{"compound": "AgAlSiO4", "space_group": "I-4", "system": "Ga replacing Si, 1 in 5", "method": "PBEsol", "calculated maximum bandgap in the neighbourhood of the Fermi energy [eV]": 2.041, "calculated HOMO-LUMO gap [eV]": 0.000}
{"compound": "Ruddlesden–Popper Sr4Ti3O10", "method": "PBEsol0", "calculated maximum bandgap in the neighbourhood of the Fermi energy [eV]": 4.017, "calculated HOMO-LUMO gap [eV]": 4.017, "observed": "Sr4Ti3O10 (I4/mmm): band gap 3.39 eV (film, 49.3 nm, in the basal plane, ellipsometry and reflectivity)"}
{"compound": "B-Nb2O5", "space_group": "C2/c", "method": "DD-PBE0", "calculated maximum bandgap in the neighbourhood of the Fermi energy [eV]": 4.244, "calculated HOMO-LUMO gap [eV]": 4.244, "observed": "Nb2O5 (phase not stated): band gap 3.4 eV (n-type)"}
{"compound": "Cd8S5SeTe2", "space_group": "Pmm2", "system": "neutral Se-on-Te antisite, 32-atom cell", "method": "HSE06", "calculated maximum bandgap in the neighbourhood of the Fermi energy [eV]": 1.330, "calculated HOMO-LUMO gap [eV]": 1.330}
{"compound": "Ag3TeSe3Br", "space_group": "R3m", "system": "S replacing Se, 1 in 12", "method": "HSEsol", "calculated maximum bandgap in the neighbourhood of the Fermi energy [eV]": 1.742, "calculated HOMO-LUMO gap [eV]": 1.742}
{"compound": "HfSi2C3", "space_group": "P3m1", "system": "B replacing Si (site 3 of 4), 1 in 16", "method": "AK13", "calculated maximum bandgap in the neighbourhood of the Fermi energy [eV]": 1.377, "calculated HOMO-LUMO gap [eV]": 0.000}
{"compound": "rock-salt PbTe", "space_group": "Fm-3m", "system": "Ti substituting for Pb, 1 in 16", "method": "LDA", "remark": "doubtful: the moment doesn't fit the electron count, so bands are partly filled on this k-mesh", "calculated maximum bandgap in the neighbourhood of the Fermi energy [eV]": 0.842, "calculated HOMO-LUMO gap [eV]": 0.000, "observed": "undoped PbTe (rock salt, Fm-3m): band gap 0.32 eV (300 K, earlier experiment)"}
{"compound": "NaIrS2", "space_group": "P-3m1", "system": "neutral Ir vacancy, 36-atom cell", "method": "HSE06", "calculated maximum bandgap in the neighbourhood of the Fermi energy [eV]": 1.689, "calculated HOMO-LUMO gap [eV]": 0.000}
{"compound": "wurtz-stannite MgCu2SiS4", "method": "DD-PBE0", "calculated maximum bandgap in the neighbourhood of the Fermi energy [eV]": 2.983, "calculated HOMO-LUMO gap [eV]": 2.983, "observed": "band gap 3.2 eV (orthorhombic)"}
{"compound": "ilmenite LiNbO3", "method": "GW (G0W0 from PBEsol)", "calculated maximum bandgap in the neighbourhood of the Fermi energy [eV]": 5.808, "calculated HOMO-LUMO gap [eV]": 5.808, "observed": "LiNbO3 (ferroelectric, R3c): optical gap 3.78 eV (direct, optical absorption)"}
{"compound": "KNaCu2Te2", "space_group": "P-3m1", "system": "Bi replacing Te, 1 in 8", "method": "r2SCAN", "remark": "doubtful: the moment doesn't fit the electron count, so bands are partly filled on this k-mesh", "calculated maximum bandgap in the neighbourhood of the Fermi energy [eV]": 0.719, "calculated HOMO-LUMO gap [eV]": 0.000}
{"compound": "FrLuO2", "space_group": "P6_3/mmc", "system": "neutral Lu vacancy, 32-atom cell", "method": "HSE06", "remark": "doubtful: the cell's symmetry or starting geometry may have kept it from a lower structure", "calculated maximum bandgap in the neighbourhood of the Fermi energy [eV]": 2.686, "calculated HOMO-LUMO gap [eV]": 0.000, "net μ_spin per cell [μ_B]": 3, "largest local spin magnetic moment μ_spin [μ_B]": 0.442}
{"compound": "Li10N3Br", "space_group": "P-6m2", "system": "neutral Xe interstitial defect, 28-atom cell", "method": "HSE06", "calculated maximum bandgap in the neighbourhood of the Fermi energy [eV]": 2.361, "calculated HOMO-LUMO gap [eV]": 2.361}
{"compound": "TiPt3SSe7", "space_group": "Cm", "method": "r2SCANh", "remark": "doubtful", "calculated maximum bandgap in the neighbourhood of the Fermi energy [eV]": 0.401, "calculated HOMO-LUMO gap [eV]": 0.401}
{"compound": "MgGaAlSe2Te2", "space_group": "P1", "method": "DD-r2SCANH", "calculated maximum bandgap in the neighbourhood of the Fermi energy [eV]": 3.011, "calculated HOMO-LUMO gap [eV]": 3.011}
{"compound": "Cu2ZnO4", "space_group": "I41/amd", "system": "Ga substituting for Zn, 1 in 4", "method": "HSE06", "remark": "not the ground state", "calculated maximum bandgap in the neighbourhood of the Fermi energy [eV]": 1.210, "calculated HOMO-LUMO gap [eV]": 0.000, "net μ_spin per cell [μ_B]": 15, "largest local spin magnetic moment μ_spin [μ_B]": 0.982}
{"compound": "Sc6AlN7", "space_group": "R-3", "system": "P replacing N (next to 6 Sc), 1 in 14", "method": "HSE06", "calculated maximum bandgap in the neighbourhood of the Fermi energy [eV]": 0.737, "calculated HOMO-LUMO gap [eV]": 0.737}
{"compound": "Si8Ge3Sn5", "space_group": "P1", "system": "C substituting for Sn (next to 1 Ge and 3 Si), 1 in 10", "method": "HSE06", "calculated maximum bandgap in the neighbourhood of the Fermi energy [eV]": 0.345, "calculated HOMO-LUMO gap [eV]": 0.345}
{"compound": "Rb2Cu2STe", "space_group": "Amm2", "system": "neutral Cu-on-Te antisite defect, 36-atom cell", "method": "HSE06", "remark": "doubtful", "calculated maximum bandgap in the neighbourhood of the Fermi energy [eV]": 1.158}
{"compound": "α-GeTe", "space_group": "R3m", "system": "Co substituting for Ge, 1 in 16", "method": "r2SCAN", "remark": "doubtful", "calculated maximum bandgap in the neighbourhood of the Fermi energy [eV]": 0.258, "calculated HOMO-LUMO gap [eV]": 0.091, "observed": "undoped GeTe (distorted rock salt, R3m): band gap 0.6 eV"}
{"compound": "Ga2S2Te", "space_group": "I41md", "method": "M08-SO", "calculated maximum bandgap in the neighbourhood of the Fermi energy [eV]": 5.092, "calculated HOMO-LUMO gap [eV]": 5.092}
{"compound": "WMo2S3Se3", "space_group": "P3m1", "method": "LDA", "calculated maximum bandgap in the neighbourhood of the Fermi energy [eV]": 0.747, "calculated HOMO-LUMO gap [eV]": 0.747}
{"compound": "Zn7S6Se", "space_group": "R3m", "system": "neutral Zn vacancy (site 2 of 7), 42-atom cell", "method": "DD-RSH-CAM", "remark": "doubtful: the moment doesn't fit the electron count, so bands are partly filled on this k-mesh", "calculated maximum bandgap in the neighbourhood of the Fermi energy [eV]": 2.560, "calculated HOMO-LUMO gap [eV]": 0.000, "net μ_spin per cell [μ_B]": 1, "largest local spin magnetic moment μ_spin [μ_B]": 0.368}
{"compound": "La3LuO6", "space_group": "R-3", "method": "HLE17", "calculated maximum bandgap in the neighbourhood of the Fermi energy [eV]": 3.332, "calculated HOMO-LUMO gap [eV]": 3.332}